DFT results

NiAl (Pm-3m), free-standing 3 nm thick (100) film, 21 atomic layers, both faces Al-terminated
functional: r²SCAN
electronic density of states at the Fermi energy, N(EF): 0.418 states/(eV atom)

monoclinic Hf0.5Zr0.5O2 (P21/c) alloyed with Lu and Ta at 6.25% and 6.25% of the metal sites, respectively, stress-free, Hf14Zr14Lu2Ta2O64 SQS supercell, one configuration
functional: HSE
remark: not checked against measurements
calculated VBM–CBM gap (counting any defect levels): 5.2 eV

bare W(110), surface W atom (bonded to H and 10 W; level with the adsorbate-free surface's top heavy atom; one of 2 alike) beside reacted NH2 (split into NH (on W) and H (on W)), coverage 0.88 per nm²
functional: r2SCAN+rVV10
remark: other products may be lower
r(W-H): 1.99 Å
shortest W–W bond length: 2.68 Å
length of the longest tungsten–tungsten bond: 3.16 Å

Si(110):H, reaction PH3(g) + H* → PH2* + H2(g) (exchange with a surface group; the two bonds swap partners) at a surface Si atom, 1.25 nm² supercell
functional: HSE06-D3(BJ)//r2SCAN+rVV10
remark: not checked against measurements
adsorption energy before reaction (negative if bound): -0.20 eV
reaction energy from separated reactants to separated products: -0.26 eV
ΔE_rxn from the separated reactants to the adsorbed products, prior to desorption: -0.31 eV
desorption energy of the gaseous product: 0.05 eV

AlN(0001) with 3/4 ML NH2 and 1/4 ML NH3 on the top-layer Al atoms, dicarbonyl(methylcyclopentadienyl)(nitrosyl)molybdenum adsorbed, surface cell area 1.00 nm²
functional: optB88-vdW//r2SCAN+rVV10
remark: not checked against measurements; the polar slab has an unscreened field
molecular E_ads, negative for exothermic adsorption: -0.83 eV

formation of the SnCl(NH2)⁺/NH2⁻ ion pair in electron collisions with free SnCl(NH2)2 molecules
functional: r2SCAN-D4//ωB97X-D3(BJ)
remark: not checked against measurements
thermochemical onset at 0 K: 9.64 eV

gas-phase reaction Fe(iPr-amd)3 + H2O → Fe(OH)(iPr-amd)2 + HiPr-amd, iPr-amd: N,N'-diisopropylacetamidinato
functional: PBE0-D3(BJ)
remark: not checked against measurements; a ground state's spin is unsure; the barrier from the reactants' complex may be much higher
enthalpy of activation at 298 K (one step, relative to separated reactants): 14.4 kJ mol⁻¹
S(TS) − ΣS(separated reactants) at 298 K and 1 bar, one step: -178 J/(mol K)

amorphous In3GaZn2O8 capped with amorphous HfO2, O atom (bonded to 2 Hf at 2.01 to 2.04 Å and 1 Zn at 2.08 Å; 4.9 Å from the defect's centre; 1.4 Å into the amorphous HfO2 from the interface) at an O vacancy (charge 0; 4.4 Å into the amorphous HfO2 from the interface) in a stack
functional: r2SCAN ΔSCF on HSE06 geometries
remark: atoms' shifts narrowly missed their lab check; one small model of the interface; includes this model's interface dipole
ΔEB(O 1s) referenced to the average line position inside the a-In3GaZn2O8 layer without the defect: -0.85 eV

cubic C (Fd-3m, cubic), Ag on a lattice site (Ag_C), lowest formation energy configuration for each q
functional: HSE
remark: the spin is unsure
lowest of the three principal elastic dipole components, charge -1, Fermi level pinned to the VBM (positive = lattice dilation): 37.0 eV
second-largest principal value of the elastic dipole tensor Pij at q = -1 with the Fermi level at the valence band edge (positive sign for expansion): 37.0 eV
largest principal value of the elastic dipole tensor in charge state -1 with the Fermi level at the VBM (positive for lattice expansion): 50.8 eV

B-Nb2O5 (C2/c, monoclinic), Nb-site Ca (Ca_Nb)
functional: HSE
remark: this charge state isn't settled
Ca–O nearest-neighbour bond length for charge -1: 2.14 Å
magnitude of the Ca displacement from its lattice site for defect charge -1: 0.32 Å
Ca–O nearest-neighbour bond length for charge -2: 2.19 Å
magnitude of the Ca displacement from its lattice site for defect charge -2: 0.16 Å
Ca–O nearest-neighbour bond length for charge -3: 2.16 Å
magnitude of the Ca displacement from its lattice site for defect charge -3: 0.10 Å

hexagonal SrAu5 (P6/mmm, hexagonal)
functional: r²SCAN
lattice constant a: 5.6658 Å
unit cell dimension c: 4.6032 Å
experiment: a = 5.627, c = 4.616 Å (diffraction)

(111) surface of iridium with 25% of its fcc hollows occupied by oxygen in a 2×2 superstructure, Cl atom (in Cl5W; bonded to W; Cl-W 2.32 Å) of reacted WCl6 (split into Cl5W (on Ir and O) and Cl (on Ir)), adsorption density 0.98 nm⁻²
functional: PBEsol ΔSCF on r2SCAN+rVV10 geometries
remark: not checked against measurements; other products may be lower
ΔEB(Cl 2p3/2) relative to W-bonded Cl in WCl6 gas with the surface's pre-adsorption work function added: -2.13 eV

V_O in a-In-Ga-Zn-O (In:Ga:Zn = 3:2:1), averaged over samples
functional: HSE06 (relaxed in HSE06) + transition-state theory with r2SCAN prefactors
remark: a learned potential made the glass; not checked against measurements
Arrhenius Ea of defect diffusivity D, charge +2, 100–400 °C: 1.36 eV

YTe2 (P4/nmm), r2SCAN structure
functional: r2SCAN + SOC
remark: without dispersion, so weakly bound layers or chains may lie too far apart
vF (Fermi-surface average): 13.1 ×10⁵ m/s

tetragonal polymorph of Hf0.5Zr0.5O2 (P42/nmc) with titanium replacing 9.38% of the host cations, stress-free, Zr15Hf14Ti3O64 SQS supercell, one configuration
functional: r2SCAN+rVV10
remark: not checked against measurements; the tetragonal cell is distorted, and is tetragonal only on average
B_VRH: 88 GPa
GH: 34 GPa

reaction MoOCl4(g) + 2 chd(g) → Mo(s) + 2 C6H6(g) + 1/2 O2(g) + 4 HCl(g), chd: 1,3-cyclohexadiene
functional: RPBE//rev-vdW-DF2
remark: this method missed its lab check, putting depositions too far uphill
electronic energy of reaction: 2.52 eV
ΔrG at 200 °C, pi = 1 bar for every gas: -0.04 eV
ΔrG at 300 °C, pi = 1 bar for every gas: -0.48 eV
ΔrG at 400 °C, pi = 1 bar for every gas: -0.94 eV